DFT results

r²SCAN+rVV10 predicts that an In3Se2(10-17) slab (R-3m, rhombohedral) has a work function φ of 4.64 eV. HSEsol predicts that Sr12Mg2ZrAs8Te4 (P2, monoclinic) has a V/N of 31.1 Å³/atom. DFT (r2SCAN) gives the (001) surface of Li5AlTe4 (P21/m) a valence band maximum below the vacuum level of 4.88 eV. DFT (r2SCAN) gives Cr3PtN (P-1, triclinic) a bulk modulus of 160 GPa. DFT (r2SCAN) gives a Sc5Rh2(311) slab (C2/c, monoclinic) a surface energy γ of 1.38 J/m2. DFT (r2SCAN) predicts that a FeIr2Be(100) slab (Fm-3m, cubic) has a surface energy γ of 2.85 J/m2. DFT (r2SCAN) predicts that a Ca7BeMn8Te8O48(10-11) slab (P3, trigonal) (remark: may be polar) has a surface energy γ of 1.05 J/m2. DFT (r2SCAN) predicts that sodium orthoniobate (Na3NbO4) (I-43m, cubic) has an electron self-trapping energy of 0.74 eV, an electron polaron level below the CBM of 1.83 eV and an energy level below the CBM of an electron self-trapped on Nb of 1.83 eV. r²SCAN+rVV10 gives Pd5Pt3As16 (R-3, rhombohedral) a magnetic moment per atom of 0.00 μB/atom. DFT (r2SCAN) gives a Pr5In2As4(001) slab (I4/mmm, tetragonal) (remark: on the Pr side of (001), next to Pr) a kinetic barrier to dissociative adsorption of H2 gas with the r2SCAN meta-GGA of 0.83 eV, a r2SCAN H2* dissociation barrier of 0.98 eV and a r2SCAN transition-state energy for H2 dissociation of 0.83 eV. DFT (r2SCAN) predicts that the (100) facet of magnesium metagermanate (MgGeO3) (C2/m, monoclinic) has a H2O adsorption energy with the functional used in this calculation of -0.82 eV. DFT (r2SCAN) gives Pa2Ni9P (R3m) a ΔE_f of -0.45 eV/atom. a learned potential, on a structure that the potential relaxed and DFT didn't gives Zr2Ti6N5 (R-3m) a volume after relaxation with a machine-learning interatomic potential instead of DFT of 12.13 Å³/atom, a ΔE_f with both energy and relaxation from an ML potential instead of DFT of -1.440 eV/atom and a ΔE_MLIP vs. competing phases (MLIP-relaxed, not DFT-relaxed) of 81 meV atom⁻¹. hybrid DFT (HSE06) gives iron vanadate (FeVO4) (Cmcm, orthorhombic) a magnetic moment per atom of 0.00 μB/atom. DFT (r2SCAN) gives CdZn3In2Al2As4S4 (P1, triclinic) a ΔE_f of -0.69 eV/atom. DFT (r2SCAN) predicts that ScInTe3 (Pnma, orthorhombic) has a shear elastic modulus of 12 GPa and a Young's modulus E of 30 GPa. r²SCAN+U gives Ag3V2O8 (P-1) a shear elastic modulus of 18 GPa and a Young's modulus E of 48 GPa. HSE06, on the structure from r²SCAN, of the electrons alone, at long wavelengths predicts that Gd2O2(SeO4) (C2/c) has a refr. index of 1.937 and a Δn of 0.067. hybrid DFT (HSE06) predicts that Mg2VO3 (Immm, orthorhombic) has a ΔE_f of -2.69 eV/atom. DFT (r2SCAN) predicts that a TaCoB(210) slab (Pnma, orthorhombic) has a work function φ of 4.58 eV. As measured, HfGa2 (I41/amd) has a volume of 17.36 Å³/atom (diffraction). DFT (r2SCAN) gives HfGa2 (I41/amd, tetragonal) a V/N of 17.1 Å³/atom. the study of adsorption in BEEF-vdW (on RPBE's structures) gives a NaNb4O5Cl(001) slab (P4/mmm, tetragonal) a standard deviation σ_BEEF of the binding energy of adsorbed CO of 0.15 eV. r²SCAN+rVV10 predicts that Ra2Bi2O7 (Imma, orthorhombic) has a shear elastic modulus of 53 GPa and a Young's modulus E of 138 GPa. DFT (r2SCAN) gives Ba8SnO6 (Cmcm, orthorhombic) a V/N of 25.7 Å³/atom. r²SCAN+rVV10 predicts that a V_Se[0] center in TaMo3Se2S6 (Pmm2, orthorhombic) has a total magnetic moment difference (cell with one vacancy minus perfect cell) of 0.00 μ_B. DFT (r2SCAN) gives La3Si4 (Immm) (remark: the magnetic order is undecided) a magnetic moment per atom of 0.09 μB/atom. DFT (r2SCAN) predicts that Mg2HfIr2 (I4/mmm) has a ΔE_f of -0.73 eV/atom. RPBE gives a Pd8Te(301) slab (I4/mmm, tetragonal) a carbon adsorption energy calculated with the RPBE functional of 2.23 eV. Experiment gives CuSe (P63/mmc) a volume of 19.31 Å³/atom (diffraction). r²SCAN+rVV10 predicts that CuSe (P63mc) has a V/N of 19.8 Å³/atom. DFT (r2SCAN) predicts that a Mg3Ta2Mo2Si2N10(0001) slab (P-3m1, trigonal) has a work function φ of 5.56 eV. DFT (r2SCAN) predicts that KAgMgSiO4 (Pc, monoclinic) has a magnetic moment per atom of 0.00 μB/atom. DFT (r2SCAN) predicts that Ir16Si31 (I-43m, cubic) has a density of 9.07 g/cm^3, an atomisation energy per atom of 6.02 eV/atom and a total density of states (TDOS) at E_F of 0.307 per eV per atom.